Computed values

Q: What does DFT-PBEsol give for Pt2CuAl2 in P3m1?
A: The resistivity times mean free path, ρλ (in the basal plane) is 8.220 10⁻¹⁶ Ω m², the resistivity times mean free path, ρλ (along c) is 16.23 10⁻¹⁶ Ω m², the Poisson's ratio (Hill average) is 0.406, the longitudinal speed of sound in a polycrystal is 4.402 km/s, the transverse speed of sound in a polycrystal is 1.753 km/s and the elastic Debye temperature is 237.2 K.

Task: estimate the DFT-HSE06 result for NbTa3AsSb3 in Cm, no. 8.
Answer: calculated band gap 0.00 eV

Task: estimate the PBEsol+DMFT result for SrCuO2 in Cmcm (-1% biaxial strain in the (010) plane).
Answer: calculated band gap 1.77 eV
In experiments on SrCuO2 (Cmcm), the optical gap is 1.42 eV (roughly, for light polarised along the Cu–O chains, at 300 K, by optical absorption and photoreflectance, on a single crystal).

Q: What does HSE06+D3(BJ) give for Ga2SeS in P1, no. 1?
A: The calculated band gap is 2.06 eV.